Simulation summary

Formula  Space group  Case  Theory  Remark  Volume [Å³ per atom]  measured
CoPtCu  P3m1  biaxial ε∥ = +4.5%, (0001) plane  PET-OMat-S (machine-learned potential)  -  14  -
cubic double perovskite Sr2FeCoO6  -  -  PBEsol  -  11  -
ordered Ba0.5Sr0.5TiO3  P4mm  biaxial ε∥ = +1.5%, (001) plane  CHGNet 0.3.0 (machine-learned potential)  -  13  -
Ni9Ga3C  P4/mmm  biaxial ε∥ = +1.5%, (001) plane  PBE  -  11  -
Ag3In3Bi2  Pm  P = 1.5 GPa  revTPSS  doubtful: it relaxed to a cell whose proportions differ from the given one's by over 8%  23  -
ordered Hf0.6Zr0.4O2  R-3m  biaxial ε∥ = +3%, (10-10) plane  PET-OMat-S (machine-learned potential)  -  11  -
Ge11Sn3  Cm  -  PBEsol  -  25  -
Ru3IrO8  Cmmm  +2% biaxial strain in the (010) plane  PBE  -  11  -
YLuRu6C4  P6/mmm  +0.75% biaxial strain in the (0001) plane  SevenNet-l3i5 (machine-learned potential)  -  13  -
HfPtSi  Pnma  -  PBEsol  -  16  volume = 15.91 Å³/atom (diffraction)
ordered In0.625Ga0.375  C2/m  -  LDA  -  22  -
ScGa2AlO6  R3  -  MACE-MPA-0 (machine-learned potential)  -  10  -
DyY  Pm-3m  -  LDA  not the ground state  29  -
CaFeO2  P4/mmm  -  PW91+U  doubtful  13  volume = 12.69 Å³/atom (diffraction)
SbGaSe2Te  P3m1  -  r2SCAN+D3(BJ)  -  26  -
ordered W0.5Mo0.5S0.75Se1.25  Pm  -  PBE+D3(BJ)  -  19  -